{"formula": "YTeH", "sg": "P-6m2, #187", "case": "under uniaxial strain of -2.4% in the [0001] direction", "xc": "PBEsol", "mean atomic volume [Å3/atom]": 18.5}
{"formula": "PbSiO4", "sg": "P222_1, #17", "xc": "HSE06", "mean atomic volume [Å3/atom]": 18.5}
{"formula": "BiInF4", "sg": "C2/c", "xc": "HSE06", "mean atomic volume [Å3/atom]": 21.4}
{"formula": "Fe7Pd", "sg": "R-3m, #166", "xc": "HSE06", "mean atomic volume [Å3/atom]": 12.8}
{"formula": "B4PAs2Sb", "sg": "Pmm2, #25", "xc": "r²SCAN", "mean atomic volume [Å3/atom]": 14.2}
{"formula": "Ge2SiC", "sg": "Pmm2, #25", "xc": "PBEsol", "remark": "doubtful: the k-mesh, or the interpolation on it, may be too coarse", "mean atomic volume [Å3/atom]": 15.8}
{"formula": "BeCu2BrCl3", "sg": "Cm, #8", "case": "(010) plane strained biaxially by -1.6%", "xc": "r²SCAN", "mean atomic volume [Å3/atom]": 20.7}
{"formula": "Ti2NbAl3", "sg": "P-3m1, #164", "xc": "mBEEF", "mean atomic volume [Å3/atom]": 16.2}
{"formula": "Cu2CdGeSSe3", "sg": "Cm, #8", "case": "at a pressure of 1 GPa", "xc": "LDA", "mean atomic volume [Å3/atom]": 21.4}
{"formula": "Ta3Nb3As3Sb2P", "sg": "C2", "xc": "PET-MAD-S 1.6+D3(BJ) (machine-learned potential)", "mean atomic volume [Å3/atom]": 18.2}
{"formula": "Sc6BiSbPS3", "sg": "C2, #5", "xc": "HSE06", "mean atomic volume [Å3/atom]": 20.5}
{"formula": "L10 AgPd", "sg": "P4/mmm", "case": "1 + 1 superlattice", "xc": "r2SCAN+rVV10", "mean atomic volume [Å3/atom]": 15.7}
{"formula": "CdHg2ZnS4", "sg": "Cm", "xc": "Stillinger-Weber (force field)", "mean atomic volume [Å3/atom]": 23.6}
{"formula": "SiSn", "sg": "P-6m2", "case": "at 3 GPa", "xc": "PET-OMAD-S (machine-learned potential)", "mean atomic volume [Å3/atom]": 25.6}
{"formula": "CTe2", "sg": "Ibam, #72", "xc": "rVV10", "mean atomic volume [Å3/atom]": 33.2}
{"formula": "wurtz-stannite Ag2CdSiS4", "case": "(010) plane strained biaxially by +1.6%", "xc": "PET-OMAD-S+D3(BJ) (machine-learned potential)", "mean atomic volume [Å3/atom]": 21.0}
{"formula": "SnPb2CGe2", "sg": "I-4m2, #119", "xc": "MS-B86bl", "mean atomic volume [Å3/atom]": 26.7}
{"formula": "In3Sn", "sg": "Pmmn", "xc": "PBEsol", "mean atomic volume [Å3/atom]": 26.0}
{"formula": "Cu2CdVS2Se2", "sg": "Fmm2, #42", "xc": "HISS", "mean atomic volume [Å3/atom]": 21.4}
{"formula": "CdIn2SnO6", "sg": "R3, #146", "case": "under uniaxial strain of -1.5% in the [1-100] direction", "xc": "LDA", "mean atomic volume [Å3/atom]": 12.5}
{"formula": "Sc2NbZn", "sg": "P4/mmm, #123", "xc": "r²SCAN", "mean atomic volume [Å3/atom]": 19.5}
{"formula": "AgF", "sg": "P6_3/mmc, #194", "xc": "PBEsol", "mean atomic volume [Å3/atom]": 13.6, "experimental value": "AgF (Fm-3m): volume = 14.89 Å³/atom (diffraction)"}
{"formula": "HgZn2Sn2Te5", "sg": "Imm2, #44", "xc": "PBEsol", "mean atomic volume [Å3/atom]": 26.8}
{"formula": "Heusler ZrPd2Sn", "xc": "BEEF-vdW", "mean atomic volume [Å3/atom]": 18.5}
{"formula": "TaPtAl", "sg": "F-43m, #216", "xc": "MS2", "mean atomic volume [Å3/atom]": 18.1}
{"formula": "WC-type MoN", "sg": "P-6m2, #187", "xc": "vdW-DF2", "mean atomic volume [Å3/atom]": 10.9, "experimental value": "MoN (P63mc): volume = 10.01 Å³/atom (diffraction)"}
{"formula": "delta′-NbN", "case": "under uniaxial strain of -0.75% in the [1-100] direction", "xc": "r²SCAN", "mean atomic volume [Å3/atom]": 10.6, "experimental value": "unstrained NbN (P63/mmc): volume = 10.55 Å³/atom (diffraction)"}
{"formula": "NbCu2", "sg": "P6/mmm", "case": "at 12 GPa", "xc": "PBEsol", "mean atomic volume [Å3/atom]": 12.6}
{"formula": "ScGe2SbSe2S3", "sg": "Cm", "xc": "r²SCAN", "mean atomic volume [Å3/atom]": 24.5}
{"formula": "Ag3AuSn2", "sg": "P-3m1", "xc": "LDA", "mean atomic volume [Å3/atom]": 19.0}
{"formula": "Ni2AgGa", "sg": "I4/mmm, #139", "xc": "PBEsol", "mean atomic volume [Å3/atom]": 12.6}
{"formula": "CaTl2I4", "sg": "C2/m, #12", "case": "at a pressure of 3 GPa", "xc": "LDA", "mean atomic volume [Å3/atom]": 32.6}